First-principles data

PBE gives In2Ga2N3Sb (space group Pm) a density of 6.409 g/cm³, a mean distance to the nearest neighbour of 2.055 Å, a lattice constant a of 5.477 Å, a lattice constant b of 3.312 Å, a lattice constant c of 8.031 Å and a β of the conventional cell of 108.6 °.
PBE+D3(BJ) gives GaTaTe4 (space group P2/m) a density of 7.754 g/cm³, a mean distance to the nearest neighbour of 2.780 Å, a lattice constant a of 6.243 Å, a lattice constant b of 3.652 Å, a lattice constant c of 7.154 Å and a β of the conventional cell of 92.07 °.
PBE gives KLiTa2O6 (space group Cmmm) a density of 6.583 g/cm³, a mean distance to the nearest neighbour of 2.143 Å, a lattice constant a of 7.955 Å, a lattice constant b of 8.000 Å, a lattice constant c of 3.995 Å and a mean distance from the K site to its 8 nearest neighbours of 2.786 Å.
rVV10 gives CuZnO2 (space group P4mm) a density of 5.360 g/cm³, a mean distance to the nearest neighbour of 1.985 Å, a lattice constant a of 3.900 Å, a lattice constant c of 3.277 Å and a mean distance from the Cu site to its 4 nearest neighbours of 1.970 Å.
PBEsol gives cubic perovskite CsPbCl3 a density of 4.179 g/cm³, a mean distance to the nearest neighbour of 3.042 Å, a lattice constant a of 5.619 Å and a mean distance from the Cl site to its 2 nearest neighbours of 2.809 Å. When it is measured, the density is 4.168 g/cm³ (cubic perovskite, 323 K, X-ray density) and a = 5.605 Å (perovskite, high-temperature form, above 47 C).
PBEsol gives NiAs-type BiPt (space group P63/mmc) a density of 14.82 g/cm³, a mean distance to the nearest neighbour of 2.805 Å, a lattice constant a of 4.366 Å, a lattice constant c of 5.483 Å and a mean distance from the Pt site to its 8 nearest neighbours of 2.837 Å. When it is measured, a = 4.315, c = 5.49 Å (NiAs type).
PBE predicts that BAlN2 (space group P3m1) has a density of 3.284 g/cm³, a mean distance to the nearest neighbour of 1.665 Å, a lattice constant a of 2.860 Å, a lattice constant c of 9.395 Å and a mean distance from the B site to its 4 nearest neighbours of 1.686 Å.
PBEsol predicts that MgSiN2 (space group P3m1) has a density of 3.061 g/cm³, a mean distance to the nearest neighbour of 1.788 Å, a lattice constant a of 3.089 Å, a lattice constant c of 5.277 Å and a mean distance from the Si site to its first shell of neighbours of 1.646 Å. Measurements on MgSiN2 (Pna21) find a density of 3140 kg/m³ (ceramic, 300 K).
PBE gives CuSbTe2 (space group R3m) (under 6 GPa pressure) a density of 7.697 g/cm³, a mean distance to the nearest neighbour of 2.758 Å, a shortest distance from Cu to its first shell of neighbours of 2.641 Å, a longest distance from Cu to its first shell of neighbours of 2.745 Å and a change in volume of -27.09 %.
PBEsol gives wurtzite SiGe (space group P63mc) a density of 3.947 g/cm³, a mean distance to the nearest neighbour of 2.392 Å, a lattice constant a of 3.899 Å, a lattice constant c of 6.437 Å and a mean distance from the Ge site to its 4 nearest neighbours of 2.396 Å.
PBE gives Hf3Zr5Si8 (space group Pm) a density of 7.198 g/cm³, a mean distance to the nearest neighbour of 2.603 Å, a lattice constant a of 6.972 Å, a lattice constant b of 3.803 Å, a lattice constant c of 10.58 Å and a β of the conventional cell of 90.03 °.
r²SCAN predicts that ZrMoCSi (space group R3m) has a density of 6.485 g/cm³, a mean distance to the nearest neighbour of 2.303 Å, a lattice constant a of 3.268 Å, a lattice constant c of 18.88 Å and a mean distance from the Zr site to its 3 nearest neighbours of 2.283 Å.
rev-vdW-DF2 predicts that AgMoP2Se6 (space group C2) has a density of 5.171 g/cm³, a mean distance to the nearest neighbour of 2.337 Å, a lattice constant a of 6.396 Å, a lattice constant b of 11.11 Å, a lattice constant c of 6.988 Å and a β of the conventional cell of 106.9 °.
PBE predicts that BeHg2Mg2Te5 (space group R3m) has a density of 5.498 g/cm³, a mean distance to the nearest neighbour of 2.730 Å, a lattice constant a of 4.529 Å, a lattice constant c of 55.95 Å and a mean distance from the Mg site to its 4 nearest neighbours of 2.798 Å.
PBE predicts that NbW (space group Pm-3m) has a density of 13.54 g/cm³ and a mean distance to the nearest neighbour of 2.804 Å.
PBE gives MgHg2N2 (space group I4/mcm) a density of 8.583 g/cm³, a mean distance to the nearest neighbour of 2.326 Å, a lattice constant a of 7.400 Å and a shortest distance from Hg to another atom of 2.109 Å.
PBEsol predicts that Ce3In (space group Pm-3m) (+1.5% biaxial strain in the (110) plane) has a density of 8.393 g/cm³, a mean distance to the nearest neighbour of 3.297 Å, a shortest distance from In to its first shell of neighbours of 3.297 Å, a longest distance from In to its first shell of neighbours of 3.370 Å and a strain normal to the (110) plane of -0.704 %.
PBEsol gives rock-salt VC (space group Fm-3m) a density of 5.982 g/cm³, a mean distance to the nearest neighbour of 2.060 Å, a lattice constant a of 4.119 Å and a mean distance from the V site to its 6 nearest neighbours of 2.060 Å. In the lab, it shows a density of 5.77 g/cm³ (face-centred cubic) and a = 4.16 Å.
PBE predicts that CoAg (space group P-3m1) has a density of 9.567 g/cm³, a mean distance to the nearest neighbour of 2.563 Å, a lattice constant a of 2.731 Å, a lattice constant c of 8.967 Å and a mean distance from the Ag site to its 12 nearest neighbours of 2.814 Å.
PBE gives PtHg (space group P4/mmm) a density of 18.09 g/cm³, a mean distance to the nearest neighbour of 2.917 Å, a lattice constant a of 3.029 Å, a lattice constant c of 3.959 Å and a mean distance from the Pt site to its 12 nearest neighbours of 2.954 Å. Measurements on it find a = 2.971, c = 3.825 Å (diffraction).
PBE gives CsNaTa2O6 (space group P4/mmm) a density of 7.618 g/cm³, a mean distance to the nearest neighbour of 2.176 Å, a lattice constant a of 4.062 Å, a lattice constant c of 8.110 Å and a mean distance from the Cs site to its 12 nearest neighbours of 2.934 Å.
rVV10 predicts that Sn4SSeTe2 (space group Pm) has a density of 5.593 g/cm³, a mean distance to the nearest neighbour of 2.812 Å, a lattice constant a of 4.747 Å, a lattice constant b of 4.342 Å, a lattice constant c of 12.12 Å and a β of the conventional cell of 90.35 °.
PBE gives tiemannite (HgSe) a density of 7.551 g/cm³, a mean distance to the nearest neighbour of 2.713 Å, a lattice constant a of 6.265 Å and a mean distance from the Hg site to its 4 nearest neighbours of 2.713 Å. In experiments on it, the density is 8.25 g/cm³ (300 K) and a = 6.08 Å (zincblende).
LDA predicts that SbNbO4 (space group Cmmm) has a density of 5.940 g/cm³, a mean distance to the nearest neighbour of 2.014 Å, a lattice constant a of 6.966 Å, a lattice constant b of 7.068 Å, a lattice constant c of 3.164 Å and a mean distance from the O site to its 3 nearest neighbours of 2.114 Å. Measurements on SbNbO4 (stibiocolumbite, Pna21) find a density of 5.68 g/cm³ (calculated from unit cell, X-ray).